Simulation summary

Sr2Hf2Pb2As in Cc
functional: MS2
calculated VBM–CBM gap: 0.00 eV

CuPt-ordered In0.5Al0.5P in R3m
functional: DFT (LDA)
calculated VBM–CBM gap: 1.26 eV
experiment: In0.5Al0.5P (zincblende random alloy, F-43m): smallest direct gap = 2.6 eV (film, low-temperature optical absorption)

VWMoSi6(1 0 0) surface in Fmm2, 6.7 Å slab
functional: DFT-PBEsol
surface energy per unit area: 2.43 J/m2

HfCoNiSi2(1 0 0) surface in I-4m2, 7.4 Å slab
functional: DFT (LDA)
near-Fermi-level density of states (DOS, window half-width ≈ 0.2 eV): 0.744 states/eV per atom

strontium difluoride, (111) film, ~10 Å thick
functional: DFT-HSE06
electron affinity χ: 1.08 eV

MgZn2O3 in P3m1, In_Zn defect (site 4 of 4), 1 out of 12
functional: DFT-PBEsol
lattice constant a: 3.281 Å
c: 15.63 Å
mean distance between the dopant and its 4 nearest neighbours: 2.109 Å
per-atom volume change ΔV/V_0: 2.411 %

Ga2AlPAs2(1 0 0) surface in I-4m2, 7.9 Å slab
functional: HSE06@PBE
ionization potential: 5.59 eV

TiNbO4 in Pnc2, (010) surface, 7.0 Å film
functional: MACE-MPA-0 (machine-learned potential)
surface energy per unit area: 0.96 J/m2

MnFeNi in Pmmm
functional: MEAM (force field)
G_H: 62.10 GPa
isotropic Young's modulus in the Voigt–Reuss–Hill (VRH) scheme: 165.6 GPa
Hill-averaged Poisson ratio: 0.333
longitudinal wave velocity of the polycrystalline aggregate: 5.586 km s⁻¹
polycrystalline transverse sound velocity: 2.793 km s⁻¹
Debye temperature Θ_D from the average sound velocity: 409.9 K
experiment: MnFeNi (alloy, Fm-3m): shear modulus = 76.1 GPa (293 K)

WSeTe in P6_3mc, sheet, 2-layer stack
functional: DFT-r2SCAN
calculated VBM–CBM gap: 0.73 eV

C3Si3N8 in Pm, neutral N vacancy (site 4 of 8), 42-atom cell, from the pure elements
functional: DFT-PBEsol
energy of formation: 2.14 eV

tantalum(V) oxide in Cmmm, v_Ta^0 defect, calculated in a cell of 28 atoms
functional: DFT-PBEsol
mean radial shift ⟨Δr⟩ of the defect's first neighbours (negative if inward): -0.090 Å
max. displacement of host atoms: 1.287 Å

TiCoCu2(1 1 0) surface in Pmmm, 6.5 Å slab
functional: DFT-PBE
electron spin polarization in an energy window around E_F: -19.67 %

Pt3Ni3Al2 in Pmmm, biaxially strained by +2.4% in the (001) plane
functional: DFT-PBE
lattice constant a: 3.729 Å
cell parameter along the b axis: 3.930 Å
c: 7.377 Å

PbTiO3 in R3m
functional: DFT-HSE06
calculated VBM–CBM gap: 3.58 eV

α-gallium germanium telluride, sheet, 1L
functional: r2SCAN+D3(BJ)
ionization potential: 5.21 eV

ordered InP0.4As0.2Sb0.4 in R3m
functional: WC
remark: doubtful: it includes the strain energy of another functional's geometry
formation energy from the elements: -0.11 eV per atom

CsKAgSbCl6 in F-43m
functional: PW91
remark: doubtful: it includes the strain energy of another functional's geometry
mixing energy relative to Cs2AgSbCl6 and K2AgSbCl6 in the Fm-3m structure: 0.889 meV atom⁻¹

CaCoNiAs2 in I-4m2
functional: MACE-MPA-0 (machine-learned potential)
volume: 16.6 Å³/atom

B11 ZrAg in P4/nmm
functional: r2SCAN+rVV10
volume: 19.8 Å³/atom
experiment: volume = 19.85 Å³/atom (diffraction)

CoNiAl2 in P2_1
functional: PET-OMat-S (machine-learned potential)
volume: 12.2 Å³/atom

FeCoTe2(1 0 0) surface in Imm2, 9.8 Å slab
functional: RPBE
remark: doubtful
work function Φ: 4.07 eV

D022-TiGa3 in I4/mmm
functional: RPBE
near-Fermi-level density of states (DOS, window half-width ≈ 0.2 eV): 0.361 states/eV per atom
mean Fermi speed: 5.508 10⁵ m/s

ordered Sn0.75Ge0.25Te0.5S0.5Se, sheet
functional: DFT-PBEsol
remark: doubtful
work function Φ: 5.12 eV

sinoite (disilicon dinitride oxide), (0 1 0)-oriented surface, 8.3 Å slab
functional: DFT-PBE
electron affinity χ: 3.62 eV

Co3NiSi8 in Cmmm, Co_Si^0 defect (next to 2 Co and 2 Ni), calculated in a cell of 24 atoms
functional: DFT-PBEsol
near-Fermi-level density of states (DOS, window half-width ≈ 0.4 eV): 0.406 states/eV per atom
electron spin polarization in an energy window around E_F: -2.09 %
total spin magnetic moment of the cell: 1.516 Bohr magnetons
maximum spin magnetic moment on a single atom: 1.075 Bohr magnetons

YCI, neutral Y vacancy in a sheet, 24-atom cell
functional: DFT (LDA)
near-Fermi-level density of states (DOS, window half-width ≈ 0.4 eV): 0.229 states/eV per atom

ZnGeN2 in P21/c, (010) surface, 15.9 Å film
functional: RPBE
remark: doubtful: it includes the strain energy of another functional's geometry
surface energy per unit area: 1.23 J/m2

Ge2TiSiN4O2 in P1
functional: DFT-PBE
calculated largest spacing between adjacent energy levels near the Fermi level: 2.729 eV
calculated E_LUMO − E_HOMO: 2.729 eV

BaNbO3 in R-3m
functional: SevenNet-l3i5 (machine-learned potential)
volume: 14.3 Å³/atom
experiment: BaNbO3 (Pm-3m): volume = 13.18 Å³/atom (diffraction)

HfZrSe4 in P2/c, sheet, 1 layer
functional: HSE06@PBE
calculated VBM–CBM gap: 1.39 eV

WP2 in Cmc21, (010) surface, 5.6 Å film
functional: DFT-PBE
surface energy per unit area: 1.37 J/m2